With r²SCAN, we obtain for the (11-20) surface of AlB2 in P6/mmm (6.0 Å film) a WF of 4.93 eV.

Calculations on a neutral Si-on-Ni antisite in SrNi2Si2N in I4/mmm (30-atom cell, from the pure elements) with r2SCAN+rVV10 yield an E_form of 1.16 eV.

With PET-OMat-S (machine-learned potential), we obtain for neutral As on the Sb site (site 3 of 5) in In₇PAsSb₅ in P1 (pure-element reservoirs, 28-atom supercell) an E_form of -0.20 eV.

With r2SCAN+rVV10, we obtain for YAg₂In in Fm3̄m a mean atomic volume of 20.7 Å^3/atom. As measured, it has a volume of 20.66 Å³/atom (diffraction).